At the PET-OMat-S (machine-learned potential) level, In₃BSbAs₃ [No. 160] shows a shear modulus (VRH average) of 28.45 GPa, a VRH Young's modulus of 72.61 GPa, a single-crystal elastic constant C11 of 90.70 GPa, a single-crystal elastic constant C12 of 33.03 GPa, a single-crystal elastic constant C13 of 30.77 GPa and a single-crystal elastic constant C33 of 118.7 GPa.
According to r²SCAN, 4H-ZnS ([11-20] axis strained uniaxially by +2.4%) has a total energy per atom referenced to zero strain of 3.286 meV/atom and a uniaxial stress (+ tensile, − compressive) of 2.226 GPa.
According to vdW-DF, CrIr₃ [No. 221] ([111] axis strained uniaxially by +3%) has a magnetic moment of 0.3 μB/atom.
According to GGA-PBEsol, K₂GaYO₄ [No. 10] has an ε(0) of 37.
According to GGA-PBEsol, Cd₂SnPbSb₄ [No. 82] has a volume of 35 A^3/atom.
According to BEEF-vdW, Zr₂Ta₂CoIrSi₄ [No. 21] has a DOS near E_F (about ±0.2 eV) of 0.891 states/eV per atom, a spin polarisation of the electronic states near the Fermi level of -8.63 % and a largest single-site spin moment (m_max) of 0.919 μ_B.
According to v2-sregTM, Hf₃WAl₂ [No. 164] has a DOS near E_F (about ±0.2 eV) of 0.252 states/eV per atom.
According to r2SCAN+D3(BJ), AuAlS₂ [No. 166] has an electron effective mass of 0.32 m₀.
At the r²SCAN level, Ga₄PAs₂Sb [No. 82] shows a cell length a of 5.730 Å, a lattice parameter c of 11.45 Å, a ρ of 5.139 g cm⁻³ and an average nearest-neighbor distance of 2.440 Å.
According to r²SCAN, W7Ge [Pm-3] has a λ of 0.503 and a mean free path l_e of conduction electrons at 300 K of 5.608 nm.
At the GGA-PBEsol level, In₃GaAs₃Sb [No. 8] shows a volume of 28 A^3/atom.
According to PET-MAD-S 1.6 (machine-learned potential), SrN₆ [No. 70] has a volume of 15 A^3/atom.
According to r²SCAN, WMo₃C₄ [No. 187] has a cell length a of 5.822 Å, a lattice parameter c of 2.823 Å, a ρ of 10.41 g cm⁻³ and an average nearest-neighbor distance of 2.190 Å.
At the BLYP level, β1-Cu₃Al [No. 225] ([111] axis strained uniaxially by +1.5%) shows a DOS near E_F (about ±0.2 eV) of 0.272 states/eV per atom, an average band velocity magnitude at E_F of 11.97 10⁵ m/s, a total energy per atom referenced to zero strain of 2.157 meV/atom and a uniaxial stress (+ tensile, − compressive) of 3.305 GPa.
According to HSE, InGa₃P₄ [No. 6] (P = 3 GPa) has a volume of 21 A^3/atom.
At the GGA-PBEsol level, YHOSe [No. 11] (remark: without LO-TO splitting) shows a highest Γ-point phonon frequency of 3451 cm⁻¹.
According to DFT-LDA, KNaN₂Cl [No. 12] (remark: doubtful: it includes the strain energy of another functional's geometry) has an alloy formation enthalpy from the C2/m parent compounds K₂N₂Cl and Na₂N₂Cl of 13.65 meV/atom.
At the WC level, Pb₂SrS₃ [No. 164] (remark: without LO-TO splitting) shows a highest Γ-point phonon frequency of 246 cm⁻¹.
At the HSE12s level, Hf2Zr4BC3 [C2] shows a calculated band gap E_g of 0.0 eV.
According to HSE, wolframite-type MgWO4 [P2/c] (-1% biaxial strain in the (001) plane) has a volume of 11 A^3/atom. Experiment gives unstrained MgWO4 (P2/c) a volume of 11.00 Å³/atom (diffraction).
At the r²SCAN level, Li₂CaMgBr₆ [No. 146] shows a direction-averaged optical dielectric constant of 3.187, a polarization-averaged long-wavelength refractive index of 1.785 and a birefringence Δn (n_e − n_o) of 0.004.
At the HSE level, CaIn2O4 [Cmcm] (+1.5% biaxial strain in the (100) plane) shows a calculated band gap E_g of 3.1 eV. Experiment gives unstrained CaIn2O4 (orthorhombic, Pnma) a band gap of 3.88 eV (powder, diffuse reflectance).
At the HSE level, TiAl₅ [No. 167] shows a DOS near E_F (about ±0.4 eV) of 0.478 states/eV per atom.
At the r2SCANh level, Pb2Sn2MgTe5 [R3m] shows a calculated band gap E_g of 0.8 eV.
At the GGA-PBEsol level, LiTiIrSi [No. 216] shows a volume of 13 A^3/atom.
At the GGA-PBEsol level, 3R-CuInO₂ ([11-20] axis strained uniaxially by +0.75%) shows a total energy per atom referenced to zero strain of 0.307 meV/atom and a uniaxial stress (+ tensile, − compressive) of 0.960 GPa.
At the rVV10 level, Ti2Mo2S5Te3 [P3m1] (+2.25% uniaxial strain along [1-100], other dimensions held) (remark: without LO-TO splitting) shows a highest Γ-point phonon frequency of 397 cm⁻¹.
At the GGA-PBEsol level, CsRbLi₂I₄ [No. 44] (-1% isotropic strain within the (100) plane) shows a total energy per atom referenced to zero strain of 0.572 meV/atom and a ⟨σ_∥⟩ (tension positive) of -0.233 GPa.
According to GGA-PBEsol, W₅MoN₆ [No. 187] has a bulk modulus of 396 GPa.
According to r²SCAN, Ti₃Cu₄ [No. 139] ([001] axis strained uniaxially by -0.5%) has a DOS near E_F (about ±0.2 eV) of 0.397 states/eV per atom, a spin polarisation of the electronic states near the Fermi level of -5.89 %, a largest single-site spin moment (m_max) of 0.382 μ_B, a total energy per atom referenced to zero strain of 0.128 meV/atom and a uniaxial stress (+ tensile, − compressive) of -0.751 GPa. Experimentally, unstrained Ti3Cu4 (I4/mmm) has an ordered moment of 0.17 μB (single crystal, for Ti, 5 K, single-crystal neutron diffraction).
At the PET-MAD-S 1.6 (machine-learned potential) level, LiBaN [No. 131] shows an E_f of -0.5 eV/atom.
At the BEEF-vdW level, InAl₂P₂Sb [No. 119] (P = 4 GPa) shows a volume of 24 A^3/atom.